Task: estimate the DD-PBE0 result for HfMgN2 [R-3m] (-1.5% [0001] uniaxial strain, lateral dimensions fixed).
Answer: calculated electronic band gap 2.07 eV

Task: estimate the DFT (PBEsol) result for BiCuOS [P4/nmm].
Answer: ρ_calc 8.520 g/cm³, avg. NN distance r_NN 2.340 angstrom, unit cell dimension a 3.838 angstrom, cell length c 8.482 angstrom and mean distance d_avg of the 4 nearest atoms from the Bi site 2.307 angstrom
In the lab, BiCuOS (P4/nmm) shows a = 3.869, c = 8.561 Å (293 K, neutron powder diffraction).